DFT results

BiCu3Se4 in #121 was studied in r2SCAN, where its cell length a equals 5.735 Å, its unit-cell parameter c equals 11.38 Å, its mass per unit volume equals 6.350 g/cc and its mean nearest-neighbour distance equals 2.439 Å.
Within MACE-MPA-0 (machine-learned potential), PtPd2CoS6 in #148 is found to have a frequency of the lowest Γ-point optical mode (negative values denote imaginary frequencies) of 41.74 cm⁻¹.
Within LAK, CoNi in Pm-3m is found to have a net magnetic moment μ of 1.3 μB per atom. In the lab, CoNi (alloy, Fm-3m) shows a saturation moment per atom of 1.235 μB (magnetic induction).
Ti2HfSi3 in #2 was studied in PBEsol, where its frequency of the lowest Γ-point optical mode (negative values denote imaginary frequencies) equals 117.7 cm⁻¹.
Within HSE06, AsTaO4 in #36 is found to have a calculated minimum direct band gap of 4.287 eV.
Within PET-MAD-S 1.6 (machine-learned potential), Pd4MgSr2Sb3 in #115 is found to have a modulus of rigidity (Hill average) of 24.91 GPa, a polycrystalline Young's modulus (Hill) of 67.42 GPa, an elastic tensor component C11 of 118.0 GPa, an elastic tensor component C12 of 35.91 GPa, an elastic tensor component C13 of 68.91 GPa and an elastic tensor component C33 of 114.7 GPa.
Within r2SCAN, marcasite FeS2 in #58 is found to have a mass per unit volume of 4.929 g/cc, a mean nearest-neighbour distance of 2.213 Å, a cell length a of 4.428 Å, a unit-cell parameter b of 5.401 Å, a unit-cell parameter c of 3.380 Å and an average nearest-neighbor distance at the 4-coordinate S site of 2.232 Å. As measured, it has a density of 4.887 g/cm³ (marcasite) and a = 4.445, b = 5.425, c = 3.386 Å (diffraction, on the paper's own axes).
Within PET-OMat-S (machine-learned potential), half-Heusler ZrIrAs in F-43m is found to have an atomic volume of 20 Å³ per atom.
Zr2GeSb3 in #115 was studied in PBEsol (remark: without LO-TO splitting), where its highest-frequency Γ mode without LO–TO splitting equals 215 cm⁻¹.
C9H3Br2NO2S in #15 was studied in rVV10, where its frequency of the lowest Γ-point optical mode (negative values denote imaginary frequencies) equals 28.20 cm⁻¹.
GaZn3Zr2 in #69 was studied in r2SCAN, where its atomic volume equals 17 Å³ per atom.
Cu3AgO4 in P2 was studied in vdW-DF3-opt1 (remark: doubtful: the average over energy may be far from the value at the Fermi level itself, and can even change the other way), where its D(E) averaged from about 0.4 eV below to about 0.4 eV above EF equals 0.531 states/eV per atom.
Within PBEsol, CuAg8 in #12 is found to have an E_form of 0.0 eV per atom.
CoRh2MgC in #123 was studied in MS2, where its atomic volume equals 12 Å³ per atom.
CuRb5O2Te in #123 (on the lattice of Cs5CuO2Te) was studied in HSE06, where its calculated Eg equals 1.9 eV.
Zr2Y2O7 in #12 was studied in optPBE-vdW (remark: doubtful: it includes the strain energy of another functional's geometry), where its E_form equals -3.7 eV per atom. Measurements on Zr2Y2O7 (Fm-3m) find a formation enthalpy of -985.18 kcal/mol, or -3.8838 eV/atom (298 K).
PbInYCl6 in #149 was studied in HSE06, where its atomic volume equals 35 Å³ per atom.
Mg4RhPd2Ag in R-3m was studied in r2SCAN, where its E_form equals -0.5 eV per atom.
YNiAl4Ge2 in R-3m was studied in r2SCAN, where its E_form equals -0.6 eV per atom.
Within LDA, Ca2IrBiO6 in P-1 (on the lattice of Sr2IrBiO6) is found to have a D(E) averaged from about 0.2 eV below to about 0.2 eV above EF of 0.672 states/eV per atom and a largest local magnetic moment (spin contribution) of 0.000 μ_B.
Within r2SCAN, γ′-AlNi3 (-2% biaxial strain in the (001) plane) is found to have a net magnetic moment μ of 0.2 μB per atom. Experiment gives unstrained AlNi3 (Pm-3m) a saturation moment per atom of 0.0563 μB (magnetization measurement).
Within TASK, GaIn7Te3Se5 in #156 is found to have a calculated Eg of 0.9 eV.
Within rMS-RPBEl, L12 Pd3Ti in #221 (-2.4% uniaxial strain along [111]) is found to have a calculated Eg of 0.0 eV.
Ta5Sc in #12 was studied in PBEsol, where its D(E) averaged from about 0.2 eV below to about 0.2 eV above EF equals 1.359 states/eV per atom, its modulus of rigidity (Hill average) equals 55.98 GPa, its polycrystalline Young's modulus (Hill) equals 150.2 GPa, its Poisson's ratio (Voigt–Reuss–Hill average) equals 0.342, its speed of sound (longitudinal, polycrystalline) equals 4.034 km/s and its polycrystalline shear wave velocity equals 1.977 km/s.